La2O2Se (P-3m1) by LDA -> theoretical band gap 2.28 eV
Ti6NiAs2 (P-62m) by HSE06 -> theoretical band gap 0.00 eV
SiSe2 (Ibam), at 6 GPa by GW (G0W0 from HSE06) -> theoretical band gap 2.51 eV; vs measured: SiSe2 (phase not stated) at ambient pressure: band gap 2.4 eV
ZnSiN2 (P3m1), at 12 GPa by r²SCAN0 -> theoretical band gap 3.40 eV
Li5InO4 (C2/m) by DD-r²SCANH+SOC -> theoretical band gap 4.69 eV
TiTaWGa (F-43m) by PBEsol+DMFT -> theoretical band gap 0.00 eV
NaGaAs (C2/m), -2% biaxial strain in the (001) plane by BEEF-vdW -> theoretical band gap 0.24 eV
WMoIrCo (Pmmm) by r2SCAN -> theoretical band gap 0.00 eV
Cs4RbCuO2Se (P4/mmm) by HSE06 -> theoretical band gap 2.02 eV
ordered Ga0.8Al0.2Sb (R3m) by r²SCAN+rVV10 -> theoretical band gap 0.53 eV; vs measured: Ga0.8Al0.2Sb (alloy, F-43m): band gap 0.94 eV (300 K, cast ingot, p-type 8.6e17 to 2.8e18 cm-3, optical)
Ca2OS (R-3m) by DD-RSH-CAM -> theoretical band gap 4.24 eV
Rb3LaBr6 (C2/m), on the lattice of Rb3LaCl6 by HSE06 -> theoretical band gap 5.69 eV
Ba5V4O15 (P-3m1), on the lattice of Ba5Nb4O15 by N12-SX -> theoretical band gap 2.60 eV
Hf3GeO8 (P-43m) by HSE06 -> theoretical band gap 6.11 eV
ordered Cd0.25Zn0.75S (R3m), at 3 GPa by LDA+U -> theoretical band gap 1.46 eV; vs measured: Cd0.25Zn0.75S (alloy, P63mc): band gap 3.2 eV (film, optical absorption)
CdI2-type SnSe2 by LDA (VWN) -> theoretical band gap 0.49 eV; vs measured: band gap 1.0 eV